Benchmark for CrVO4-type AlPO4

### Bulk modulus
| source | value | notes |
|---|---|---|
| PBEsol | 127.1 GPa | calculated |
| PET-OMAD-S (machine-learned potential) | 120.3 GPa | calculated |
| r²SCAN+rVV10 | 140 GPa | calculated |
| r²SCAN | 135 GPa | calculated |
| HSE06 | 130 GPa | calculated |
| SevenNet-l3i5+D3(BJ) (machine-learned potential) | 124.1 GPa | calculated |
| lab | 118 GPa | - |